Calculated properties

According to AM05, PbCdP2 in R3m, #160 (remark: doubtful: it includes the strain energy of another functional's geometry) has an E_f of 0.16 eV per atom.
Experimentally, unstrained NbKO3 (P4mm) has a volume of 12.98 Å³/atom (diffraction). At the PET-MAD-S 1.6 (machine-learned potential) level, cubic perovskite NbKO3 ([111] axis strained uniaxially by +1.2%) shows an average volume per atom of 12.9 Å³/atom.
As measured, GeO2 (P3221) has a refractive index of 1.735 (quartz) and a size of the birefringence of 0.04 (hexagonal). As measured, GeO2 (P42/mnm) has an electronic permittivity of 4.4 (along c). According to GGA-PBEsol, alpha-quartz GeO2 in P3221, #154 has a frequency of the lowest Γ-point optical mode (negative values denote imaginary frequencies) of 120.3 1/cm, an average high-frequency dielectric constant of 3.176, a directionally averaged long-wavelength refractive index of 1.782 and a Δn (n_e − n_o) of 0.031.
At the GGA-PBE level, Ni2Pr4TbSb in I4/mcm, #140 shows a unit cell dimension a of 8.014 Å and a lattice parameter c of 13.40 Å.
At the r²SCAN level, Si2GeSn in P3m1, #156 shows an average volume per atom of 23.9 Å³/atom.
At the GLLB-SC level, a freestanding sheet of TiHf3Se8 (uniaxially strained in-plane by +1%, normal to a shortest lattice vector) shows a directional harmonic mean hole mass ⟨1/m_h*⟩⁻¹ of 0.196 m0.
According to GGA-PBEsol, GaYInScN4 in P2/m, #10 ([100] axis strained uniaxially by -1.6%) (remark: doubtful: the gap is so narrow that the bands may be inverted) has an effective mass of electrons of 0.07 m0.
As measured, VO2 (P21/c) has a band gap of 0.7 eV (300 K). According to PBE+U, rutile VO2 has a calculated VBM–CBM gap of 0.00 eV.
At the PBE+D3(BJ) level, MoTiS3Te in P3m1, #156 shows a density ρ of 5.305 g/cc, a mean nearest-neighbour (NN) spacing of 2.467 Å, a unit cell dimension a of 3.253 Å, a lattice parameter c of 12.56 Å and a ⟨d_NN⟩ (Ti site, 3-fold coordination) of 2.357 Å.
At the r²SCAN level, ReWS2Se2 in Pm, #6 (+3% equibiaxial strain in (001)) shows a mean density of states in a window of roughly ±0.4 eV centred on E_F of 0.393 states/eV per atom.
According to revPBE, H2CdGeO4 in Pm, #6 (+1% equibiaxial strain in (001)) has a calculated minimum direct energy gap of 1.445 eV.
When Pd3Ti (P63/mmc) is measured, the formation enthalpy is -260 kJ/mol. At the SevenNet-l3i5 (machine-learned potential) level, L12 Pd3Ti shows an E_f of -0.64 eV per atom.
According to PBE+D3(BJ), PtS2 in P-3m1, #164 has a frequency of the lowest Γ-point optical mode (negative values denote imaginary frequencies) of 294.5 1/cm.
At the PBE+D3(BJ) level, Ga2SeS in P3m1, #156 (P3m1 site ordering, fraction of unlike pairs = 0%) shows a density ρ of 4.507 g/cc and a mean nearest-neighbour (NN) spacing of 2.418 Å.
At the DFT-LDA level, NbTaLi2O6 in R-3, #148 ([0001] axis strained uniaxially by +0.8%) shows a calculated minimum direct energy gap of 3.048 eV.
According to DFT-LDA, FeCuI4 in Cm, #8 (-4.5% equibiaxial strain in (001)) (remark: doubtful) has an E_strain of 28.39 meV atom⁻¹ and an average in-plane stress (tensile positive) of -4.064 GPa.
At the r²SCAN+D3(BJ) level, Zn2Hg2S3Se in Pm, #6 (remark: doubtful: it includes the strain energy of another functional's geometry) shows an E_f of -0.57 eV per atom.
At the r²SCANh level, TiHfPb2O6 in P4mm, #99 (-0.75% equibiaxial strain in (100)) shows a calculated minimum direct energy gap of 3.970 eV.
At the GGA-PBE level, Zn2Mg2S3Se in Amm2, #38 (+1% equibiaxial strain in (100)) shows a calculated VBM–CBM gap of 1.98 eV.
According to GGA-PBE, SnTiBa2O6 in P4/mmm, #123 (-1% equibiaxial strain in (001)) has an average volume per atom of 13.7 Å³/atom.
According to GGA-PBE, Ni3PtSi4 in Pmc21, #26 ([100] axis strained uniaxially by -2%) (remark: doubtful) has an E_strain of 2.241 meV atom⁻¹.
According to GGA-PBE, CdMnSeTe in I-4m2 (remark: not the ground state) has a density ρ of 5.055 g/cc, a mean nearest-neighbour (NN) spacing of 2.655 Å, a unit cell dimension a of 8.891 Å, a lattice parameter c of 12.43 Å and a ⟨d_NN⟩ (Mn site, 4-fold coordination) of 2.654 Å.
According to GGA-PBE, Sn5ZnP2BiAs in Amm2, #38 has a mean density of states in a window of roughly ±0.2 eV centred on E_F of 0.406 states/eV per atom.
According to GGA-PBEsol, TlAg3O2 in R-3m (at 7.5 GPa) has a unit cell dimension a of 5.920 Å, a lattice parameter c of 10.38 Å, a density ρ of 8.859 g/cc, a mean nearest-neighbour (NN) spacing of 2.084 Å and a ⟨d_NN⟩ (Tl site, 2-fold coordination) of 2.369 Å.